HSE gives NaScF4 (sodium tetrafluoroscandate) [Cc, monoclinic] a computed band gap Eg of 8.48 eV.
r2SCAN+rVV10 gives RbF3 [I41/amd] a computed band gap Eg of 2.60 eV.
HSE predicts that RbPN2 [Cmce, orthorhombic] has a computed band gap Eg of 4.60 eV.
HSE predicts that Pa2CaN4 [P2/m, monoclinic] has a computed band gap Eg of 2.65 eV.
HSE gives SnClF (stannous chlorofluoride) [Pnma, orthorhombic] a computed band gap Eg of 4.22 eV.
r²SCAN predicts that OsO2Cl [P4/mmm, tetragonal] has a computed band gap Eg of 0.00 eV.
DD-r2SCANH with spin-orbit coupling predicts that AgC4N3 (silver(I) tricyanomethanide) [R-3c, rhombohedral] has a computed band gap Eg of 5.12 eV.
HSE gives CsSeCN (caesium selenocyanate) [P4mm, tetragonal] a computed band gap Eg of 4.20 eV.
r²SCAN predicts that MgAg3 [P63/mmc] has a computed band gap Eg of 0.00 eV.
Experimentally, CdSe (F-43m) has a band gap of 1.7 eV (zincblende, 300 K). HSE gives zinc-blende CdSe [F-43m] a computed band gap Eg of 1.52 eV.
HSE gives NdTaO4 (neodymium orthotantalate) [P21, monoclinic] (remark: 4f levels left out) a computed band gap Eg of 5.03 eV.
r²SCAN gives Ga3Na2N3 [P3m1, trigonal] a computed band gap Eg of 0.00 eV.
HSE predicts that MgLiBN2 [I-4m2, tetragonal] has a computed band gap Eg of 3.82 eV.
HSE gives TaCu2LiO4 [C2/c, monoclinic] a computed band gap Eg of 3.42 eV.
HSE predicts that γ-Na2BeF4 [Pnma] has a computed band gap Eg of 9.14 eV.
HSE predicts that RbAsO2 (rubidium metaarsenite) [I-4, tetragonal] has a computed band gap Eg of 4.62 eV.
HSE gives Ba3AsN [P63/mmc, hexagonal] a computed band gap Eg of 1.53 eV.
HSE gives TlAsO3 [R-3, rhombohedral] a computed band gap Eg of 4.24 eV.
When LaI3 (Cmcm) is measured, the band gap is 3.3 eV. HSE predicts that LaI3 [Cmcm] has a computed band gap Eg of 2.73 eV.
HSE predicts that K2TeI2Cl4 [C2/m, monoclinic] has a computed band gap Eg of 2.45 eV.
HSE gives PdRuAs2S2 [P21] a computed band gap Eg of 0.85 eV.
r2SCAN+D4 gives Cd2LiBrCl4 [P3m1, trigonal] a computed band gap Eg of 3.45 eV.
When RhBiO3 (Pnma) is measured, the band gap is 1.3 eV (powder, diffuse reflectance). HSE predicts that RhBiO3 [R3c, rhombohedral] has a computed band gap Eg of 1.96 eV.
HSE gives olivine-type SnMg2Se4 a computed band gap Eg of 2.40 eV.
HSE gives LaAcCl4F2 [P-6m2] a computed band gap Eg of 5.95 eV.
evGW0 gives NaClO2 [C2/c, monoclinic] a computed band gap Eg of 6.50 eV.
HSE gives RuSi2P2 [Cc, monoclinic] a computed band gap Eg of 1.00 eV.
r²SCAN predicts that WSc2C2N [P63/mmc, hexagonal] has a computed band gap Eg of 0.00 eV.
HSE gives Mo2CuK3O8 [C2, monoclinic] a computed band gap Eg of 3.49 eV.
HSE gives Li2LuSbS4 [R-3m] a computed band gap Eg of 1.71 eV.
r²SCAN gives IrLuB2 [Pnma, orthorhombic] a computed band gap Eg of 0.00 eV.
HSE06+D3 predicts that HfHg2Cl6 [P-1, triclinic] has a computed band gap Eg of 3.14 eV.